r2SCAN+rVV10 run on tetragonal KCrThS4 (I4mm) finished: electron effective mass m* = 0.34 m_e
r²SCAN run on B-Ta2O5 (C2/c) finished: electronic contribution to the dielectric constant = 5.14, lowest optical phonon frequency = 85 cm^-1, top of the phonon spectrum at Γ with the LO–TO correction applied = 986 cm^-1, maximum refractive index n over all polarization directions = 2.38, max. principal BEC of Ta = 8.07 e [experimental value: Ta2O5 (phase not stated): electronic permittivity = 4.84 (from refractive index squared)]
r²SCAN run on CsRb(N3)2 (P4/mbm) finished: density ρ = 3.10 g/cm^3, signed distance to the hull of all other phases (positive above) = 6 meV atom⁻¹, cohesive energy = 3.95 eV atom⁻¹
r²SCAN run on cubic BaSr (Pm-3m) finished: fully quasi-harmonic mean linear thermal expansivity at room temperature computed with r2SCAN = 25.8 ppm/K, r²SCAN percentage of the remaining modes' thermal expansion offset at room temperature by modes that stiffen with increasing volume = 0.0 %
r²SCAN run on cotunnite-type ZrO2 (Pnma) finished: calculated direct band gap = 3.45 eV [experimental value: ZrO2 (monoclinic, P21/c): smallest direct gap = 5.3 eV (electron energy loss spectroscopy)]
PBEsol, from the optical spectrum run on tetragonal Mg2In (I4/mmm), wavelength: 633, thickness: 10 finished: plasma frequency of the Drude term = 8.79 eV
r²SCAN run on rhombohedral In4Sn (R3m) finished: volume = 26.7 Å^3/atom
r²SCAN run on monoclinic LiZnI5 (Cm) (remark: without LO-TO splitting) finished: highest Γ-point phonon frequency = 353 cm^-1
r²SCAN run on tetragonal Cu2HgSnS4 (I-42m) finished: ΔHf = -0.39 eV atom⁻¹
r²SCAN run on monoclinic NbMoSeS2 (P21/m) finished: ΔHf = -0.99 eV atom⁻¹
rev-vdW-DF2 run on 3R-TaS2 finished: ΔHf = -1.13 eV atom⁻¹ [experimental value: TaS2 (P63/mmc): formation enthalpy = -354 kJ/mol, or -1.223 eV/atom (powder, Kubaschewski's thermochemical tables)]
r²SCAN run on tetragonal Nb2RuH (I4/mcm) finished: volume = 13.4 Å^3/atom
r²SCAN run on tetragonal HfSiTe (P4/nmm) finished: integrated solar absorptance A_sol of an optically flat surface = 58 %, −ε1/ε2 at 633 nm = 0.00, optical reflectivity at a wavelength of 633 nm = 35 %
r2SCAN+rVV10 run on tetragonal LiBeP (P4/nmm) (remark: without LO-TO splitting) finished: highest Γ-point phonon frequency = 632 cm^-1
r²SCAN run on monoclinic Fe6CN2 (C2/m) finished: current spin polarization = -12 %, smallest unscreened plasma frequency for any polarisation direction = 2.27 eV, ħω_p (largest principal component) = 2.93 eV, resistivity × mean free path (ρλ) = 17.3 10⁻¹⁶ Ω m², resistivity–mean free path product along the most favorable axis = 14.5 10⁻¹⁶ Ω m², ρλ along the worst axis = 22.8 10⁻¹⁶ Ω m²
r²SCAN run on orthorhombic LiCa3Ag2P3 (Amm2) finished: conduction-band density of states effective mass = 0.23 m_e, m*e along the lightest axis = 0.19 m_e, electron effective mass in the heaviest direction = 0.38 m_e, energy of the next band above the CBM at the same k-point, relative to the CBM = 0.75 eV, m*_DOS,h = 0.33 m_e, hole effective mass in the lightest direction = 0.13 m_e
vdW-DF-cx run on TlHS (Pnma) finished: net spin moment = 0.00 Bohr magnetons per atom
r²SCAN run on monoclinic Pt2O3F2 (C2/c) finished: net spin moment = 0.00 Bohr magnetons per atom
r²SCAN run on Cu3Te2 (P4mm) finished: density ρ = 7.55 g/cm^3, signed distance to the hull of all other phases (positive above) = 36 meV atom⁻¹, cohesive energy = 3.29 eV atom⁻¹, DOS(EF) = 0.36 per eV per atom
GGA-PBEsol run on hexagonal ThIrP (P-6m2), wavelength: 633, thickness: 10 finished: minimum plasma energy over polarizations = 3.18 eV, plasma frequency anisotropy ωp,mid/ωp,max along the principal axes = 0.82, optical reflectivity at a wavelength of 633 nm = 46 %, −ε1/ε2 at 633 nm = 0.00, lightness index L* = 69, a* (CIE 1976 L*a*b*) = 6
an independent-particle absorption spectrum (r2SCAN+rVV10, shifted to G0W0's gap) run on trigonal AlSnO3 (P-31m) finished: calculated absorption onset offset E_onset − Eg = 0.02 eV
r²SCAN run on orthorhombic LiSr2AlSi2 (Ibam) finished: density ρ = 3.08 g/cm^3, cohesive energy = 3.51 eV atom⁻¹, DOS(EF) = 0.044 per eV per atom
r²SCAN run on cubic Ti2MoGa (Fm-3m) finished: ΔHf = -0.38 eV atom⁻¹
r²SCAN run on rhombohedral LiPdH2 (R-3m) finished: line resistivity at 8 nm linewidth and 300 K (square cross-section, r2SCAN) = 8.8 micro-ohm cm